DFT results

| compound | symmetry | theory | V/N [Å^3/atom] | measured |
|---|---|---|---|---|
| CsAsO2 | Pbcm | r2SCAN meta-GGA | 22.7 | - |
| As2CsKSn2 | Pm | r2SCAN meta-GGA | 35.4 | - |
| cesium tetraiodogallate (CsGaI4) | P4/n | r2SCAN+rVV10 | 42.6 | - |
| HfRh3 | Pm-3m | r2SCAN meta-GGA | 15.0 | volume 14.96 Å³/atom (diffraction) |
| Na2Te | Fm-3m | r2SCAN+rVV10 | 31.5 | volume 32.42 Å³/atom (diffraction) |
| O3Rb2Sn2 | Pmmn | r2SCAN+rVV10 | 22.6 | O3Rb2Sn2 (R-3m): volume 23.07 Å³/atom (diffraction) |
| LiPd2Ti | I4/mmm | r2SCAN meta-GGA | 14.3 | - |
| CoKO4Ti | P21/m | r2SCAN+rVV10 | 12.9 | - |
| BiHLa4O9S3 | Pm | r2SCAN meta-GGA | 16.6 | - |
| ZnAl2O4 spinel | Fd-3m | r2SCAN meta-GGA | 9.4 | volume 9.44 Å³/atom (diffraction) |
| B8O6Pt | P-3 | r2SCAN meta-GGA | 11.7 | - |
| Cd2MgP2 | P-3m1 | r2SCAN+rVV10 | 20.3 | - |
| CoH | Fm-3m | r2SCAN meta-GGA | 6.7 | - |
| C4CaN4S4Zn | P-1 | r2SCAN meta-GGA | 19.6 | - |
| Hg2NaSr | Fm-3m | GGA-PBEsol | 27.5 | - |
| CaCdPt | Pnma | r2SCAN meta-GGA | 22.1 | - |
| Ba2NbO6Tl | Fm-3m | HSE06 hybrid DFT | 14.8 | - |
| SeTe2Y | Cmcm | r2SCAN+rVV10 | 27.8 | - |
| GaSbO4 | P2/c | HSE06 hybrid DFT | 10.5 | - |
| CaH6RhSr | F-43m | GGA-PBEsol | 10.9 | - |
| Zr3Sb | Pm-3n | r2SCAN+rVV10 | 21.9 | - |
| VRu3C | Pm-3m | r2SCAN meta-GGA | 12.6 | - |
| As3Lu2O12Rb3 | P-1 | r2SCAN meta-GGA | 15.3 | - |
| O6PbTh2Y2 | I4/mmm | r2SCAN meta-GGA | 17.6 | - |